Computed values

ordered Sn0.5Ge0.5Se0.5Te0.5 [R3m, #160] | DFT (PBEsol) | E_form: -0.26 eV atom⁻¹
LaFeO3 [Pm-3m, #221] | DFT (PBEsol) | E_form: -2.50 eV atom⁻¹; vs observed: LaFeO3 (Pnma): formation enthalpy = -1351 kJ/mol (compiled experimental thermochemistry)
TiCo2CuAlGa [Pmc21, #26], periodic 2/2 multilayer | PET-OMat-S (machine-learned potential) | E_form: -0.35 eV atom⁻¹
WPt2Co [Cmcm, #63] | DFT (PBEsol) | E_form: -0.21 eV atom⁻¹
ordered MgCd2Al0.5Ga0.5 [C2/m, #12], periodic 2/2 multilayer | DFT (PBEsol) | E_form: -0.02 eV atom⁻¹
Co2HfSi2 [I4/mmm] | LAK (remark: doubtful: it includes the strain energy of another functional's geometry) | E_form: -0.53 eV atom⁻¹
CdGeN2 [I-42d, #122] | PET-OMAD-S (machine-learned potential) | E_form: -0.10 eV atom⁻¹
Co2Al2SiGe [P4/nmm], 2 + 2 superlattice | DFT (PBEsol) | E_form: -0.45 eV atom⁻¹
YLuAg2Te4 [P-3m1, #164], periodic 1/1 multilayer | HSE06 hybrid DFT | E_form: -1.08 eV atom⁻¹
MoNi3 [P63/mmc, #194] | DFT (PBEsol) | E_form: -0.06 eV atom⁻¹
B2 HfRh | PET-OMat-S (machine-learned potential) | E_form: -0.83 eV atom⁻¹; vs observed: formation enthalpy = -192 kJ/mol (give or take 0.023)
rock-salt PbS | SevenNet-0 (machine-learned potential) | E_form: -0.54 eV atom⁻¹; vs observed: formation enthalpy = -100.4 kJ/mol (298 K)
KAgBr2 [Pmmm, #47], periodic 3/3 multilayer | DFT-LDA | E_form: -1.25 eV atom⁻¹
Pt2Ag [P-3m1] | RPA@r2SCAN | E_form: 0.03 eV atom⁻¹
HfPdRuCu [P4/mmm], 1 + 1 superlattice | PET-OMAD-S (machine-learned potential) | E_form: -0.50 eV atom⁻¹
inverse perovskite Ti3InN | r2SCAN meta-GGA | E_form: -0.98 eV atom⁻¹